YbCl2 (Pbca): calculated and measured properties

Formation energy
- calculated, DFT (LDA): -2.502 eV/atom
- calculated, hybrid DFT (HSE06): -2.503 eV/atom
- calculated, MACE-MPA-0 (a learned potential that was trained on PBE), at its own relaxed structure and not DFT's: -2.476 eV/atom
- calculated, DFT-PBEsol: -2.324 eV/atom
- calculated, DFT (r2SCAN): -2.619 eV/atom
- calculated, DFT-PBE: -2.273 eV/atom
- calculated, vdW-DF-cx: -2.431 eV/atom
- calculated, BEEF-vdW: -2.433 eV/atom
- calculated, r2SCAN, corrected for spin-orbit coupling: -2.577 eV/atom
- calculated, PBE0: -2.517 eV/atom
- calculated, revTPSS: -2.271 eV/atom
- calculated, MS2: -2.348 eV/atom
- calculated, revPBE+D3: -2.436 eV/atom
- calculated, RPBE: -2.179 eV/atom
- experiment: -800 kJ/mol, or -2.76 eV/atom (formation enthalpy, 298 K)

Density
- calculated, DFT (r2SCAN): 5.44 g/cm³
- experiment: 5.27 g/cm³

Volume
- calculated, DFT (LDA): 22.51 Å³/atom
- calculated, DFT (r2SCAN): 24.83 Å³/atom
- calculated, BEEF-vdW: 27 Å³/atom
- calculated, HSE06+D3: 24.6 Å³/atom
- calculated, rVV10: 24.94 Å³/atom
- calculated, SCAN: 24.82 Å³/atom
- calculated, hybrid DFT (HSE06): 26.14 Å³/atom
- calculated, DFT-PBEsol: 23.83 Å³/atom
- calculated, r2SCAN0: 25.46 Å³/atom
- calculated, PBE0: 26.08 Å³/atom
- calculated, DFT-PBE: 25.76 Å³/atom
- calculated, vdW-DF3-opt2: 24.39 Å³/atom
- calculated, AM05: 24.84 Å³/atom
- calculated, BLYP: 27.45 Å³/atom
- experiment: 25.61 Å³/atom (diffraction)